1. W₂Mo₂Si₆GeC₉ [Pm], dopants close together: r²SCAN+SOC (remark: doubtful: it includes the strain energy of another functional's geometry) pair association energy (negative favors association) -1.065 eV
2. GaAl₅As₆ [P4̄m2]: RS-DDH theoretical widest band gap in the vicinity of the Fermi level 2.051 eV, theoretical energy separation between the highest filled and lowest empty states 2.051 eV
3. MgV₄S₈ [F4̄3m], (001) surface plane, 9.7 Å slab: hybrid DFT (HSE06) total magnetic moment per atom 0.5 μB/atom
4. Nb₆Mo₅Mn [Immm]: hybrid DFT (HSE06) (remark: doubtful: it includes the strain energy of another functional's geometry) formation energy from the elements 0.0 eV atom⁻¹
5. La₃Cu₃Al [P2₁/m], neutral Cu vacancy defect (9-fold site), simulation box of 28 atoms: DFT (PBEsol) density of states within about 0.4 eV of the Fermi energy 0.955 states/eV per atom
6. W2Mo5C7 [P-6m2]: hybrid DFT (HSE06) density of states within about 0.4 eV of the Fermi energy 0.145 states/eV per atom
7. Ti₃In [I4/mmm], (100) surface plane, 4.0 Å slab: MACE-MPA-0 (machine-learned potential) γ_surf 1.5 J m⁻²
8. Y₂Ge [P31m], Al replacing Ge (site 2 of 2), sublattice concentration 1/9: DFT (PBEsol) substitutional energy 1.4 eV
9. TiTaNbIr [F4̄3m]: DFT (r2SCAN) average volume per atom 16 Å³/atom
10. YTiNO₂ [I2₁2₁2₁], C replacing N, sublattice concentration 1/8: evGW@r²SCAN theoretical widest band gap in the vicinity of the Fermi level 1.169 eV, theoretical energy separation between the highest filled and lowest empty states 1.169 eV
11. WMoPt2 [P4/mmm]: DFT (r2SCAN) a-axis lattice constant 3.837 Å, cell length c 4.134 Å
12. orthorhombic perovskite lanthanum yttrium oxide, (100) surface plane, 6.0 Å slab: hybrid DFT (HSE06) theoretical band gap Eg 4.2 eV
13. CeRh₂Si₂ [I4/mmm]: DFT (r2SCAN) density of states within about 0.4 eV of the Fermi energy 0.874 states/eV per atom, spin polarisation of the electronic states near the Fermi level 38.10 %, maximum local spin moment 0.740 Bohr magnetons [experimental value: ordered moment = 1.8 μB (for Ce)]
14. In₄PAs₃ [Pmn2₁], (010) surface plane, 17.1 Å slab: hybrid DFT (HSE06) γ_surf 0.5 J m⁻²
15. In2AlGaSSe3 [Pm]: HSE06+D3(BJ) mixing enthalpy with respect to Pm In₂Ga₂SSe₃ and Pm In₂Al₂SSe₃ -5.586 meV/atom
16. TiVRuSn [F4̄3m]: MACE-MPA-0 (machine-learned potential) average volume per atom 16 Å³/atom
17. HfPd₄Zn₅ [P4/mmm], (110) surface plane, 4.4 Å slab: DFT (PBEsol) γ_surf 1.5 J m⁻²
18. In₅NP₄ [Cm], neutral In vacancy defect (site 2 of 5), vs. pure elements, 30 atoms/cell: LAK (remark: doubtful: it includes the strain energy of another functional's geometry) energy of formation 4.7 eV
19. VNi2Si3 [P-4m2]: PBEsol+DMFT largest lasting magnetic moment of any d shell in the paramagnetic regime 0.584 Bohr magnetons, largest instantaneous d-shell moment m_inst 1.980 Bohr magnetons
20. CsAgPSe3 [P21/c], Sb substituting for P, 1 in 4: hybrid DFT (HSE06) theoretical widest band gap in the vicinity of the Fermi level 2.130 eV, theoretical energy separation between the highest filled and lowest empty states 2.130 eV [experimental value: undoped CsAgPSe3 (P21/c): band gap = 2.55 eV (powder, 295 K, diffuse reflectance)]
21. RbNaMgO₂, (001)-cut slab, thickness ≈ 9 Å, indices referred to the ordered cell: DFT (r2SCAN) theoretical band gap Eg 2.2 eV
22. Y2Sc3In2N7 [R3m], Zr substituting for Sc (site 3 of 3), 1 in 9: PET-MAD-S 1.6 (machine-learned potential) substitutional energy -0.1 eV
23. Ca2Ag3Ga4Al [P-4m2], neutral O interstitial, 30-atom cell, from the pure elements: BEEF-vdW (remark: doubtful: it includes the strain energy of another functional's geometry) energy of formation -3.0 eV
24. In₄AlP₃Sb₂ [I4̄m2], Ga replacing In (next to 4 P), sublattice concentration 1/12: hybrid DFT (HSE06) a-axis lattice constant 4.279 Å, cell length c 30.24 Å, average bond length at the dopant site (4 nearest neighbors) 2.427 Å, change in cell volume per atom -1.477 %
25. Mg3Cd3S4Te2 [Cm], neutral Mg interstitial, 36-atom cell: DD-r²SCANH cell spin magnetic moment 0.000 Bohr magnetons, maximum local spin moment 0.000 Bohr magnetons
26. PbTe₃ [P4/nmm], (100) surface plane, 13.4 Å slab: DFT (r2SCAN) (remark: doubtful) WF 4.5 eV
27. Ta3WC2N2 [Pmm2]: DFT (PBEsol) average volume per atom 11 Å³/atom
28. La₃NiIn₃Ge₂ [P6̄2m], (101̄0) surface plane, 6.5 Å slab: DFT (r2SCAN) density of states within about 0.2 eV of the Fermi energy 0.475 states/eV per atom
29. TiTa₂Ge₆, (001)-cut slab, t_film ≈ 14 Å, surface ∥ parent {0001}_hex, Mo replacing the outermost Ta: DFT (PBEsol) WF 4.5 eV
30. Ir2CuZn5 [I4/mmm], Ag substituting for Zn (next to 2 Cu, 4 Ir and 6 Zn), 1 in 20: DFT (PBEsol) density of states within about 0.4 eV of the Fermi energy 0.331 states/eV per atom
31. TiRu2Al [P4/mmm], (110) surface, 6.4 Å film: DFT (LDA) (remark: doubtful: it includes the strain energy of another functional's geometry) γ_surf 2.8 J m⁻²
32. MgZn2O3 [Amm2], Fe substituting for Zn (site 3 of 4), 1 in 8: r²SCAN+rVV10 substitutional energy 0.9 eV